Simulation summary

Ti3Sc (#194) by DFT-PBEsol => cell volume per atom 18.1 Å³ per atom
PtPdF6 (#148), -1% uniaxial deformation along [0001] by OFR2 => cell volume per atom 12.9 Å³ per atom; vs experiment: unstrained PtPdF6 (R-3): volume = 13.11 Å³/atom (diffraction)
Ca3AuN (Pm-3m), -1.2% uniaxial strain along [001] by DFT-PBEsol => cell volume per atom 21.5 Å³ per atom; vs experiment: unstrained Ca3AuN (Pm-3m): volume = 22.42 Å³/atom (diffraction)
FePSe (#31) by DFT (LDA) => cell volume per atom 14.1 Å³ per atom
SrCaAuBi (F-43m) by DFT (LDA) => cell volume per atom 27.0 Å³ per atom
ZrNbSb (I4/mmm), +2% biaxial strain in the (100) plane by DFT-HSE06 => cell volume per atom 21.1 Å³ per atom
BiTaK2O6 (#225) by DFT-PBEsol => cell volume per atom 13.5 Å³ per atom
Sc3PS2 (#71) by DFT-HSE06 => cell volume per atom 17.9 Å³ per atom